AM05 run on CaCu5-type Co₅Y finished: ΔEf = -0.07 eV atom⁻¹
r²SCAN+D3(BJ) run on hexagonal B₂NP (P6̄m2) finished: ΔEf = 0.09 eV atom⁻¹
PBE+D3(BJ) run on rhombohedral InBPAs (R3m) finished: ΔEf = 0.12 eV atom⁻¹
DFT (r2SCAN) run on cubic Tl₃Lu (Pm3̄m) (remark: doubtful: it includes the strain energy of another functional's geometry) finished: ΔEf = -0.18 eV atom⁻¹
DFT (PBEsol) run on rhombohedral GaCuF₄ (R3̄m) finished: ΔEf = -1.82 eV atom⁻¹
PBE+U run on Cd2Mn2Nb2O9 (P-3c1) finished: ΔEf = -2.34 eV atom⁻¹
DFT (PBEsol) run on trigonal Ti₂YSi₂ (P3̄m1) finished: ΔEf = -0.43 eV atom⁻¹
PET-OMat-S (machine-learned potential) run on rhombohedral In₂Li₃ (R3̄m) finished: ΔEf = -0.32 eV atom⁻¹ [lab value: formation enthalpy = -130.5 kJ/mol, or -0.2705 eV/atom (298 K, solution calorimetry in liquid tin)]
DFT (PBE) run on VSSe (P63mc) (remark: doubtful: it includes the strain energy of another functional's geometry) finished: ΔEf = -0.75 eV atom⁻¹
DFT (PBEsol) run on tetragonal Hf₂AlLiO₆ (P4/mmm) finished: ΔEf = -2.46 eV atom⁻¹
rev-vdW-DF2 run on ZnPb2O3 (P4/nmm) finished: ΔEf = -1.22 eV atom⁻¹
DFT (PBE) run on Heusler Co₂ZnGe finished: ΔEf = -0.12 eV atom⁻¹
MACE-MPA-0 (machine-learned potential) run on orthorhombic AgNi (Cmmm) finished: ΔEf = 0.33 eV atom⁻¹
DFT (LDA) run on hexagonal SnInAg₂ (P6̄m2) finished: ΔEf = 0.06 eV atom⁻¹
DFT (PBEsol) run on tetragonal CuCoTi₂ (P4/mmm) finished: ΔEf = -0.22 eV atom⁻¹
DFT (PBE) run on LaYO3 (P3m1) finished: ΔEf = -3.47 eV atom⁻¹